DFT results

According to LDA, cubic BaTiO3 (Pm-3m) has a CBM effective mass of 0.54 m0. In experiments on BaTiO3 (phase not stated), the electron mass is 10 m_e (smallest effective mass, slightly oxygen-deficient).
According to PBE, CdIn2HfO6 (cadmium indium hafnium oxide) (P-6m2) has a volume per atom of 14.4 Å^3/atom.
At the PET-MAD-S 1.6 (machine-learned potential) level, Y3ScP4 (yttrium scandium phosphide) (Pm-3m) shows a G_Hill of 61.09 GPa, a Hill-averaged Young's modulus of 147.2 GPa, an elastic stiffness coefficient c11 of 204.2 GPa, an elastic stiffness coefficient c12 of 22.37 GPa, an elastic stiffness coefficient c44 of 46.59 GPa and a Poisson's ratio (Voigt–Reuss–Hill average) of 0.204.
At the r²SCAN+rVV10 level, ScSbSe2Te (R3m) (+1.5% uniaxial strain along [1-100]) shows a volume per atom of 27.5 Å^3/atom.
According to PET-OMat-S (machine-learned potential), AuTe2I (Pmma) (-2.4% uniaxial strain along [010]) has a volume per atom of 31.9 Å^3/atom. Experiment gives unstrained AuTe2I (Pmma) a volume of 30.24 Å³/atom (diffraction).
According to PBEsol, HgVAl4Se8 (mercury vanadium aluminum selenide) (F-43m) has a calculated bandgap of 0.00 eV.
At the optB88-vdW level, GeSSe (P3m1) (remark: doubtful: the gap is so narrow that the bands may be crossed or inverted) shows a calculated lowest direct bandgap of 0.682 eV.
At the vdW-DF-C09 level, La2CoSnO6 (lanthanum cobalt tin oxide) (P4/mmm) (remark: doubtful) shows a total magnetic moment per atom of 0.05 μ_B/atom.
According to WC, intermetallic Fe7Co (Im-3m) has a density of states within about 0.2 eV of the Fermi energy of 0.798 states/eV per atom, a spin polarization around the Fermi energy of 28.93 % and a maximum local spin moment of 2.459 Bohr magnetons.
According to PBEsol, B2 CoAl (Pm-3m) has a density ρ of 6.340 g/cm^3, a mean NN distance of 2.445 Å, a cell parameter a of 2.823 Å and an average nearest-neighbor distance at the 8-coordinate Co site of 2.445 Å. Experiment gives CoAl (Pm-3m) a density of 6.14 g/cm³ (B2, from lattice parameters) and a = 2.86 Å.
According to PBE+D3(BJ), CsLaNF (R3m) (-3% uniaxial strain parallel to [11-20]) has an E_strain of 5.854 meV atom⁻¹ and a longitudinal stress in uniaxial tension (+) or compression (−) of -2.801 GPa.
At the HSE06@PBE level, LiTaO3 (R-3c) shows a calculated bandgap of 5.09 eV. Measurements on LiTaO3 (R3c) find a band gap of 4.6 eV.
At the LDA level, SnO2 (P42/nmc) (on the lattice of ZrO2) shows a calculated lowest direct bandgap of 1.077 eV. Measurements on unstrained SnO2 (rutile, P42/mnm) find a band gap of 3.7 eV (0 K).
According to SevenNet-l3i5 (machine-learned potential), LaPd2Ge2 (lanthanum palladium germanide) (I4/mmm) (-4.5% uniaxial strain parallel to [001]) has a volume per atom of 19.8 Å^3/atom.
According to PET-OMat-S (machine-learned potential), MoCr3O8 (molybdenum chromium oxide) (P2/m) has a volume per atom of 10.5 Å^3/atom.
At the HSE06@PBE level, CsRbBa2I6 (cesium rubidium barium iodide) (P4/mmm) (under 2 GPa) shows a calculated bandgap of 4.36 eV.